Simulation summary

crystal, space group, system, functional, remark, result, measured
YTlSe2, P63/mmc, -1% biaxial strain in the (0001) plane, r²SCAN, -, total energy per atom referenced to zero strain 1.532 meV atom⁻¹; ⟨σ∥⟩ (tension positive) -0.854 GPa, -
Ba₄O₃, P4̄3m, -, r²SCAN, -, formation enthalpy -2.27 eV/atom, -
rock-salt gallium nitride, Fm3̄m, -, PET-OMAD-S (machine-learned potential), -, bulk modulus 247 GPa, "bulk modulus = 208 GPa (NaCl type, bulk material, high-pressure phase, high-pressure X-ray diffraction)"
VMoSiGe, Pmm2, -, OFR2, -, volume 14.5 A^3/atom, -
MgV₂Rh₃, P4/mmm, -, PET-OMat-S (machine-learned potential), -, lowest ω_opt(Γ) (< 0 if imaginary) 83.91 cm-1, -
InGeTe2, R-3m, +1% uniaxial strain along [1-100], optB88-vdW, -, volume 29.4 A^3/atom, -
Nb8Sn, Fmmm, -, mBEEF, -, calculated electronic band gap 0.00 eV, -
SrCoRuGe₂, I4̄m2, -, GGA-PBEsol, -, volume 17.9 A^3/atom, -
TaNiPtZn, F222, -, HSEsol, -, calculated electronic band gap 0.00 eV, -
Rb₂CrH₅, P4/mmm, -, r2SCAN+SOC, not the ground state, net spin moment 0.38 Bohr magnetons per atom, -
Mg₄Au₄GaHg₃, P4̄3m, -, HSE06, -, lowest ω_opt(Γ) (< 0 if imaginary) 42.59 cm-1, -
K₂LiScI₂Br₄, I4/m, +0.75% (110) biaxial strain, r²SCAN, -, volume 32.4 A^3/atom, -
ordered GeS₀.₄Te₀.₆, Cm, -, TPSS, doubtful: it includes the strain energy of another functional's geometry, formation enthalpy -0.15 eV/atom, -
ordered LiAlSe₀.₅Te₁.₅, P3m1, -, rVV10, -, lowest ω_opt(Γ) (< 0 if imaginary) -44.61 cm-1, -
Mg₃V₂O₈ (magnesium orthovanadate), Cmce, -0.5% (001) biaxial strain, r²SCAN, -, maximum distance from V to its first-shell neighbors 1.791 Å; strain perpendicular to the (001) plane 0.373 %, -
CdAlBiTe, R3m, -, PET-OMAD-S (machine-learned potential), -, shear modulus (VRH average) 17.39 GPa; VRH Young's modulus 45.64 GPa; single-crystal elastic constant C11 66.70 GPa; single-crystal elastic constant C12 27.73 GPa; single-crystal elastic constant C13 25.83 GPa; single-crystal elastic constant C33 73.10 GPa, -
NbRhGe, F4̄3m, uniaxial strain ε = +1.5% along [110], r²SCAN, -, total energy per atom referenced to zero strain 2.533 meV atom⁻¹; uniaxial stress (tension positive) 3.224 GPa, -
La₃As₂Bi, P3̄m1, -, MACE-MPA-0 (machine-learned potential), -, volume 32.0 A^3/atom, -
LiAlSi, F-43m, -, LDA, -, volume 16.7 A^3/atom, volume = 17.38 Å³/atom (diffraction)
RbCdYF6, P312, -, HSE06+BSE, -, binding energy of the first direct exciton 2.106 eV; excitation energy of the lowest-lying bright excitonic state 5.144 eV; BSE refractive index at 589 nm 1.492, -
LiCd₂GaS₄, I4̄2m, -, SG4, -, electron effective mass m* 0.21 m_e, -
NiAlP, F4̄3m, -, r²SCAN, without LO-TO splitting, highest-frequency Γ mode without LO–TO splitting 321 cm-1, -
Ti₃S₄Se₂, P3m1, -, rSCAN, doubtful: it includes the strain energy of another functional's geometry, formation enthalpy -1.43 eV/atom, -
LiScIrP, F-43m, -, vdW-DF3-opt1, doubtful: the gap is so narrow that the bands may be crossed or inverted, calculated electronic band gap 0.13 eV, -